compound & symmetry & case & theory & remark & result & measured \\
\hline
MgPbSnSe$_3$ & P3m1 & (11$\bar{2}$0) slab, 6.2 Å film & HISS & - & calculated lowest direct bandgap 1.125 eV & - \\
Sc$_3$ZnO & Pm$\bar{3}$m & - & r2SCAN & - & bulk modulus K 109 GPa & - \\
ScPd$_5$Zn$_4$ & P4/mmm & (110) slab, 4.5 Å film & PET-OMAD-S (machine-learned potential) & - & surface energy 1.19 J/m2 & - \\
ordered In$_{0.75}$Ga$_{0.25}$Bi & P$\bar{4}$3m & Sn on the Ga site, 1 in 4 & SG4 & doubtful: it includes the strain energy of another functional's geometry & energy of substitution -0.21 eV & - \\
Sr2UCuAgS5 & Cm & - & MACE-MPA-0 (machine-learned potential) & - & volume 23.2 Å^3/atom & - \\
Na$_2$CrF$_4$ & P2$_1$/c & (010) slab, 14.0 Å film & vdW-DF-C09 & - & ionization potential (IP) 2.71 eV & - \\
r-BN & R3m & neutral He interstitial, 50-atom cell & HSE06 & - & calculated largest gap near E$_F$ 5.429 eV; calculated E$_{gap}$ (HOMO-LUMO) 5.429 eV & undoped BN (3-layer polytype, R3m): optical gap = 5.95 eV (8 K, micro-photoluminescence) \\
AgBiSBr$_2$ & Cmcm & neutral Ag vacancy defect, 30-atom cell & LDA & - & calculated largest gap near E$_F$ 0.491 eV; calculated E$_{gap}$ (HOMO-LUMO) 0.000 eV & - \\
ordered WS$_{1.5}$Te$_{0.5}$ & C2/m & sheet, 1 layer & HSE12s & doubtful & EA 4.25 eV & - \\
SrCuSi$_2$ & P2$_1$/m & - & r2SCAN & - & near-Fermi-level density of states (DOS, window half-width ≈ 0.4 eV) 0.269 states/eV per atom & - \\
D022 TiAl$_3$ & - & Ta on the Ti site, 1 in 9 & PBEsol & - & unit-cell parameter a 3.814 Å; lattice constant c 8.565 Å; ⟨d⟩ from the doped site to its 12 NNs 2.820 Å; volume change per atom 0.012 % & - \\
Pd$_4$CuSn & C2/m & (010) slab, 12.9 Å film & PBEsol & - & WF 4.65 eV & - \\
Ti$_4$InGeC$_2$ & P$\bar{6}$m2 & (11$\bar{2}$0) slab, 7.7 Å film & r2SCAN & - & surface energy 2.34 J/m2 & - \\
MnFe$_2$Ni$_3$ & Amm2 & (010) slab, 5.2 Å film & LDA & - & net magnetization 1.85 μB per atom & - \\
LaI$_3$ & Cmcm & - & r²SCAN+D3(BJ) & - & enthalpy of formation -2.06 eV/atom & formation enthalpy = -167.4 kcal/mol (298 K) \\
Hf$_2$CrN$_3$ & I4/mmm & - & HSE06 & - & near-Fermi-level density of states (DOS, window half-width ≈ 0.2 eV) 0.167 states/eV per atom; spin polarisation of the electronic states near the Fermi level -17.28 %; max. atomic spin moment m$_s$ 3.049 Bohr magnetons & - \\
YZnNiGe2 & I-4m2 & (100) surface, 4.0 Å film & LDA & doubtful & near-Fermi-level density of states (DOS, window half-width ≈ 0.2 eV) 0.424 states/eV per atom & - \\
Li$_2$O & Fm$\bar{3}$m & - & evGW0@r²SCAN & - & calculated energy band gap 7.81 eV & band gap = 8.0 eV (single crystal) \\
Ti$_5$Rh$_4$Pd & P4/mmm & - & PET-MAD-S 1.6 (machine-learned potential) & without LO-TO splitting & highest phonon wavenumber at q = 0 (without LO–TO splitting) 257 cm^-1 & - \\
Hf$_3$BSe$_3$ & P2$_1$/m & (010) slab, 5.3 Å film & r2SCAN & - & mean distance to the closest neighbouring atom 2.405 Å; distance between the top and bottom atomic planes of the slab 4.519 Å; minimum interatomic distance 1.909 Å & - \\
KPO2H2 & C2/c & Si substituting for P, 1 in 4 & r2SCAN & - & M$_{tot}$ per cell 1 Bohr magnetons; max. atomic spin moment m$_s$ 0.215 Bohr magnetons & - \\
Sc$_6$BSe$_5$ & C2/m & - & r2SCAN & - & unit-cell parameter a 6.623 Å; unit-cell parameter b 11.44 Å; lattice constant c 6.602 Å & - \\
In$_4$GeS$_3$ & I4/mmm & (100) slab, 5.6 Å film & r2SCAN & - & mean distance to the closest neighbouring atom 2.728 Å; distance between the top and bottom atomic planes of the slab 4.014 Å; minimum interatomic distance 2.693 Å & - \\
Y$_5$Ir$_2$Sb & I4/mcm & - & HSE06 & - & near-Fermi-level density of states (DOS, window half-width ≈ 0.4 eV) 0.672 states/eV per atom & - \\
Cs$_2$NaAlF$_6$ & Fm$\bar{3}$m & neutral Al vacancy defect, 40-atom cell & r2SCAN & - & average outward movement of the atoms coordinating the defect site 0.300 Å; largest host-atom relaxation distance 0.300 Å & - \\
Nb$_4$W$_3$ & - & (0001) film, about 13 Å thick ({111} on the underlying cubic axes), with Mo for the outermost W & vdW-DF-cx & - & calculated energy band gap 0.00 eV & - \\
Ni4Al2Si5Ge & P1 & - & LDA & - & calculated energy band gap 0.00 eV & - \\
ordered Cd$_{0.875}$Hg$_{0.125}$Se & P3m1 & S on the Se site (site 4 of 8), 1 in 24 & r2SCAN & - & unit-cell parameter a 4.337 Å; lattice constant c 28.29 Å; ⟨d⟩ from the doped site to its 4 NNs 2.575 Å; volume change per atom -0.513 % & - \\
MoRuAl & I4mm & (110) slab, 8.3 Å film & LDA & - & near-Fermi-level density of states (DOS, window half-width ≈ 0.2 eV) 0.609 states/eV per atom & - \\
La$_3$GeSe$_2$ & Immm & neutral La vacancy defect (site 2 of 2), 30-atom cell, from the pure elements & r2SCAN & - & formation energy E$_f$ 3.75 eV & - \\
CsTeSe$_3$ & P2$_1$/c & (001) slab, 6.5 Å film & HSE06 & - & EA 3.12 eV & - \\
SnPbSeTe & C2 & - & SCAN+rVV10 & - & ΔH$_{mix}$ relative to Pb$_2$SeTe (Pmm2) and Sn$_2$SeTe (Pmm2) 1.061 meV/atom & - \\